Simulation summary

Crystal & Space group & System & Functional & Remark & Magnetic moment per atom [μB per atom] & measured \\
\hline
tetragonal TiVO$_4$(100) & I$\bar{4}$m2 & 7.5 Å film & DFT-PBE & - & 0.14 & - \\
tetragonal CeCuSb$_2$(100) & P4/nmm & 4.3 Å film & DFT-PBEsol & - & 0.21 & - \\
Al2MnCu & P4/mmm & (110) surface, 4.0 Å film & DFT-PBE & - & 0.84 & - \\
hexagonal MnB$_2$(11$\bar{2}$0) & P6/mmm & 6.0 Å film & DFT-PBE & not the ground state & 0.66 & - \\
L12 Ni$_3$Pd & Pm$\bar{3}$m & - & DFT (LDA) & - & 0.59 & Ni0.75Pd0.25 (alloy, Fm-3m): saturation moment per atom = 0.59 μB \\
orthorhombic Fe$_2$CoNi(110) & Pmmm & 6.2 Å film & DFT-PBEsol & - & 2.00 & - \\
hexagonal Fe$_3$Ge$_2$(11$\bar{2}$0) & P$\bar{6}$m2 & 3.9 Å film & DFT (LDA) & - & 1.32 & - \\
CoZn & P6/mmm & (10-10) surface, 15.5 Å film & revPBE & - & 0.67 & - \\
VBr3 & - & sheet & DFT-PBEsol & - & 0.50 & - \\
orthorhombic BaSrFe$_4$P$_3$Br$_3$ & Amm2 & - & DFT (LDA) & - & 0.77 & - \\
orthorhombic CrTaO$_4$(100) & Cmmm & 9.8 Å film & DFT-PBE & - & 0.50 & - \\
FeB-type MnB & Pnma & - & DFT (LDA) & - & 0.80 & saturation moment per atom = 0.96 μB (0 K) \\
NiFe & - & (101) film, about 10 Å thick ({111} on the underlying cubic axes), with Ru for the outermost Fe & DFT-r2SCAN & - & 1.38 & - \\
orthorhombic FeNiB(110) & Fmmm & 3.6 Å film & DFT-PBEsol & - & 0.77 & - \\
Cu & - & (001) film, about 14 Å thick, with Co for the outermost Cu & DFT-PBEsol & - & 0.45 & - \\
hcp Co & - & - & SCAN & - & 1.72 & saturation moment per atom = 1.72 μB (bulk) \\
CrMnTe2 & P-3m1 & (10-10) surface, 3.5 Å film & DFT-PBEsol & - & 1.93 & - \\
α-Gd(0001) & - & 8.5 Å film & DFT-PBE & - & 7.80 & - \\
CuAu-type NiPt & - & - & DFT-PBE & - & 0.54 & Ni0.5Pt0.5 (alloy, Fm-3m): saturation moment per atom = 0.22 μB (average moment per atom) \\
tetragonal BaEuTi$_2$O$_6$ & I$\bar{4}$2m & - & DFT-HSE06 & - & 0.70 & - \\
orthorhombic HfVO$_4$(010) & Cmmm & 6.6 Å film & DFT-PBEsol & - & 0.17 & - \\
tetragonal V$_2$MnFe & P4/mmm & - & DFT-r2SCAN & doubtful & 0.24 & - \\
rhombohedral NaFeO$_2$(11$\bar{2}$0) & R$\bar{3}$m & 8.6 Å film & DFT-r2SCAN & - & 1.08 & - \\
CuMgO₃ (0001) & #148 & 4.6 Å thin film & DFT-r2SCAN & - & 0.20 & - \\